First-principles data

GaAlN2 [P2/m] by r2SCAN-L -> calculated lowest direct bandgap 2.748 eV
LuPO4 [P4/nbm] by MGGAC -> calculated lowest direct bandgap 5.557 eV; vs expt.: LuPO4 (I41/amd): band gap = 8.3 eV
monoclinic PtSn2HfS8 [C2/m], -1.5% biaxial strain in the (100) plane by HSE -> calculated lowest direct bandgap 1.665 eV, energy relative to the unstrained structure 2.408 meV/atom, average in-plane stress (σ_xx + σ_yy)/2 (tensile > 0) -1.175 GPa
rhombohedral MgCaTe2 [R-3m], -2.4% biaxial strain in the (0001) plane by ωB97X -> calculated lowest direct bandgap 7.585 eV
NaKZnS2 [P3m1] by r2SCAN0 -> calculated lowest direct bandgap 2.219 eV
zinc-blende cadmium(II) telluride, -0.8% uniaxial strain along [110] by LDA -> calculated lowest direct bandgap 0.553 eV; vs expt.: unstrained CdTe (F-43m): band gap = 1.5 eV (bulk)
rhombohedral In2GaNaCl6 [R-3] by DD-PBE0 -> calculated lowest direct bandgap 4.908 eV
tetragonal Zn3SSe2 [I-4m2] by PBEsol+D3(BJ) -> calculated lowest direct bandgap 1.565 eV
MgAl4As4Se [R3m] by B3PW91 -> calculated lowest direct bandgap 2.870 eV
rhombohedral Cd4MgSe3Te2 [R3m] by GGA-PBEsol -> calculated lowest direct bandgap 0.324 eV
monoclinic Al3InN3P [Pm] by TASK -> calculated lowest direct bandgap 0.817 eV
trigonal Se [P3121] by PBEsol+D3 (remark: doubtful: it relaxed to a cell whose proportions differ from the given one's by over 8%) -> calculated lowest direct bandgap 0.255 eV; vs expt.: smallest direct gap = 1.95 eV (at an unstated temperature)
orthorhombic scandium orthovanadate (ScVO4) [Cmcm], on the lattice of AlVO4 by r2SCAN0 -> calculated lowest direct bandgap 5.529 eV; vs expt.: unstrained ScVO4 (I41/amd): optical gap = 3.49 eV (77 K, lowest band of the luminescence excitation spectrum)
monoclinic Bi2MgO6 [C2/m] by HLE16 -> calculated lowest direct bandgap 0.517 eV; vs expt.: Bi2MgO6 (P42/mnm): band gap = 1.8 eV (powder, optical band gap)
NaAlAsH [P63mc] by GGA-PBEsol -> calculated lowest direct bandgap 2.389 eV
rhombohedral Ga4HgP4Se [R3m] by GW (G0W0 from r2SCAN) -> calculated lowest direct bandgap 1.633 eV
monoclinic HgZr2I2Br2 [C2/m] by HSE (remark: doubtful: it relaxed to a cell whose proportions differ from the given one's by over 8%) -> calculated lowest direct bandgap 1.102 eV, hole conductivity effective mass (directional harmonic mean) 1.018 mₑ
hexagonal bismuth tellurium bromide (BiTeBr) [P63mc] by HLE17 -> calculated lowest direct bandgap 1.680 eV; vs expt.: BiTeBr (P3m1): smallest direct gap = 0.5 eV (295 K, absorption edge)
Ba2AgCuTe2F2 [P-4m2], at 2 GPa by M06-2X -> calculated lowest direct bandgap 5.121 eV
half-Heusler PtHfGe, at 5 GPa by ωB97X -> calculated lowest direct bandgap 6.614 eV
ZnAl2O4 spinel [Fd-3m], -0.75% uniaxial strain along [110] by HSE -> calculated lowest direct bandgap 5.978 eV, energy relative to the unstrained structure 0.496 meV/atom, σ (uniaxial, tension positive) -2.258 GPa
trigonal CsGeTlCl6 [P312] by HSE12 -> calculated lowest direct bandgap 2.986 eV
orthorhombic HfSr2Te4 [Pbam] by AM05 -> calculated lowest direct bandgap 0.395 eV
trigonal Al2Mg2Se5 [P-3m1] by TM -> calculated lowest direct bandgap 1.639 eV
Cd5ZnSSe5 [R3] by HSE12s -> calculated lowest direct bandgap 1.861 eV
trigonal Zn2Cd6SSe7 [P3m1], +4.5% biaxial strain in the (0001) plane by r²SCAN -> calculated lowest direct bandgap 1.103 eV
vacancy-ordered double perovskite cesium hexabromotellurate(IV) [Fm-3m] by DD-r2SCANH -> calculated lowest direct bandgap 3.912 eV
trigonal Cd2RbCsP2 [P-3m1] by TM -> calculated lowest direct bandgap 0.450 eV
hexagonal titanium orthosilicate (TiSiO4) [P63mc] by LDA -> calculated lowest direct bandgap 4.036 eV
orthorhombic PdCs2Se2 [Immm] by r²SCAN -> calculated lowest direct bandgap 1.513 eV
monoclinic BiSbSTeSe [Cm] by HSE06+D3(BJ) -> calculated lowest direct bandgap 0.594 eV
chalcopyrite magnesium silicon diphosphide, -2.25% uniaxial strain along [001] by mTASK -> calculated lowest direct bandgap 2.331 eV; vs expt.: unstrained MgSiP2 (I-42d): band gap = 2.2 eV